First-principles data

HSE06+D3(BJ) predicts that β-quartz SiO₂ has a computed direct gap Eg,dir of 7.628 eV. Experimentally, SiO2 (P42/mnm) has an optical gap of 8.75 eV (single crystal, 290 K, optical absorption threshold). r2SCAN+D3(BJ) gives TiBr4 [C2/c] (-2.4% biaxial strain in the (001) plane) a computed direct gap Eg,dir of 1.948 eV. revPBE gives SnGe4S5 [R3m] a computed direct gap Eg,dir of 0.504 eV. HSE06@PBE gives Ba₂MgCl₄I₂ [I4/mmm] (pressurized to 2 GPa) a computed direct gap Eg,dir of 4.705 eV.